Simulation summary

When the Co3B (0 0 1) surface (space group Pnma) (8.7 Å film) is calculated with GGA-PBEsol, the magnetic moment is 0.88 μB per atom.

When the ZnMgHF3 (1 1 0) surface (space group Cmcm) (13.5 Å film) is calculated with GGA-PBEsol, the distance between the film's outermost nuclei is 12.18 Å and the shortest distance between two atoms is 1.525 Å.

When N substituting for O (next to 1 Ru) in KLaRuO4 (space group I4mm) (under +3% of biaxial strain in the (001) plane, 25% N) is calculated with GGA-PBEsol, the density of states within about 0.4 eV of the Fermi level is 0.814 states/eV per atom.

We ran SevenNet-l3i5 (machine-learned potential) on rock-salt ZrC (space group Fm-3m) and found that its volume is 13.2 Å³ per atom. In the lab, it shows a volume of 12.98 Å³/atom (298 K, diffraction).

When MgGeN2 (space group P3m1) is calculated with PET-OMat-S (machine-learned potential), the shear modulus (Hill average) is 70.91 GPa, the Young's modulus (Hill average) is 179.0 GPa, the elastic constant C11 is 227.9 GPa, the elastic constant C12 is 89.87 GPa, the elastic constant C13 is 52.28 GPa and the elastic constant C33 is 284.0 GPa.

When a (001)-oriented film of TiSi2 (about 11 Å thick, with Hf for the outermost Ti) is calculated with SCAN, the work function is 3.58 eV.

When a 2D sheet of ordered In0.75Ga0.25S is calculated with GGA-PBEsol, the mean distance to the nearest neighbour is 2.442 Å, the height between the outermost atoms is 5.146 Å, the lattice constant a is 3.766 Å, the lattice constant b is 6.543 Å, the mean distance from Ga to its 4 nearest neighbours is 2.427 Å and the mean distance from In to its 4 nearest neighbours is 2.562 Å.

We ran GGA-PBEsol on ordered Al0.25Ga0.75As0.75Sb0.25 (space group Pmm2) (remark: doubtful) and found that its hole mass (harmonic mean over directions) is 0.080 m_e.

We ran PET-OMat-S (machine-learned potential) on the ordered In0.6Al0.4P0.6As0.4 (11-20) surface (space group R3m) (4.1 Å film) and found that its surface energy is 0.48 J/m².

When the ordered Sr0.5Ca0.5H2 (1 0 0) surface (space group Pmn21) (3.7 Å film) is calculated with PET-OMat-S+D3(BJ) (machine-learned potential), the surface energy is 0.69 J/m².

We ran vdW-DF-cx on double perovskite TaLa2LiO6 (remark: doubtful) and found that its hole mass (harmonic mean over directions) is 2.259 m_e.

When the (11-20) surface of InGaPSb (space group P3m1) (8.4 Å film) is calculated with HSE06, the electron affinity is 3.61 eV.

We ran r²SCAN on the Cd3Os4Si3 (1 0 0) surface (space group C2/m) (21.0 Å film) and found that its mean distance to the nearest neighbour is 2.513 Å, its distance between the film's outermost nuclei is 19.59 Å and its shortest distance between two atoms is 2.354 Å.

We ran LDA on P incorporated on the As sublattice (4-fold site) in CuYAs2 (space group P4/nmm) (1 in 16) and found that its density of states within about 0.4 eV of the Fermi level is 0.244 states/eV per atom.

When Nb3Ta2CN4 (space group I4/mmm) is calculated with PET-OMat-S (machine-learned potential), the bulk modulus is 292 GPa.

When HfZrO4 (space group I41/a) is calculated with r²SCAN, the calculated widest gap near the Fermi level is 4.841 eV and the calculated gap between filled and empty levels is 4.841 eV.

When MoW2Si6 (space group I4/mmm) is calculated with PET-OMat-S (machine-learned potential), the formation energy is -0.38 eV per atom.

When Sb incorporated on the Te sublattice in ordered In0.5Ga0.5Se0.5Te0.5 (space group R3m) (1 in 7) is calculated with MACE-MPA-0 (machine-learned potential) (remark: doubtful: it includes the strain energy of another functional's geometry), the substitution energy is 1.18 eV.

When FeCo (space group P21/m) is calculated with GGA-PBE, the shortest distance between two atoms is 2.431 Å.

When a neutral Ta vacancy in NbTaO5 (space group Pm) (28-atom cell) is calculated with WC (remark: doubtful: the moment doesn't fit the electron count, so bands are partly filled on this k-mesh), the net spin moment of the cell is 4.556 μB and the largest spin moment on one atom is 1.084 μB.

We ran PET-MAD-S 1.6+D3(BJ) (machine-learned potential) on ordered In0.5Ga0.5Sb (space group P3m1) and found that its formation energy is -0.18 eV per atom.

When Ga incorporated on the Si sublattice (next to 3 Mo, 5 Si, 1 Ta and 1 Ti) in Mo2TaTiSi8 (space group C222) (6.25% Ga) is calculated with GGA-PBEsol, the density of states within about 0.4 eV of the Fermi level is 0.391 states/eV per atom.

We ran GGA-PBEsol on the ordered In0.5Al0.5As0.5Sb0.5 (11-20) surface (space group R3m) (8.6 Å film) and found that its surface energy is 0.45 J/m².

We ran GGA-PBE on Ti incorporated on the vanadium sublattice (site 2 of 2) in a sheet of MoV2O8 (1 in 6) and found that its net spin moment of the cell is 1 μB and its largest spin moment on one atom is 0.286 μB.

When a 2D sheet of 1T-SnSSe (2 layers) is calculated with r²SCAN, the hole mass (harmonic mean over directions) is 0.441 m_e.

When Hf2Ta3CN4 (space group Cm) is calculated with GGA-PBE, the density of states within about 0.4 eV of the Fermi level is 0.338 states/eV per atom.

When Ge2SiC (space group R3m) is calculated with rSCAN (remark: doubtful: it includes the strain energy of another functional's geometry), the formation energy is 0.54 eV per atom.

We ran HSE06 on the hexagonal Li3P (10-10) surface (10.9 Å film) and found that its calculated band gap is 0.87 eV.

We ran GGA-PBEsol on N incorporated on the C sublattice (next to 6 Zr) in ordered Hf0.6Zr0.4C (space group R-3m) (20% N) and found that its lattice constant a is 3.264 Å, its lattice constant c is 39.86 Å, its mean distance from the doped site to its 6 nearest neighbours is 2.325 Å and its change in volume per atom is -1.321 %.

When Ni incorporated on the Si sublattice in Ru2LuSi2 (space group I4/mmm) (1 in 10) is calculated with optB88-vdW, the density of states within about 0.4 eV of the Fermi level is 0.622 states/eV per atom.

When Sn4SeS7 (space group P3m1) is calculated with PBE+D3, the elastic constant C13 is 13.49 GPa, the elastic constant C33 is 26.01 GPa and the elastic constant C44 is 9.77 GPa.

We ran GGA-PBE on the (11-20) surface of PtSeTe (space group P3m1) (7.8 Å film) (remark: doubtful: it includes the strain energy of another functional's geometry) and found that its surface energy is 0.82 J/m².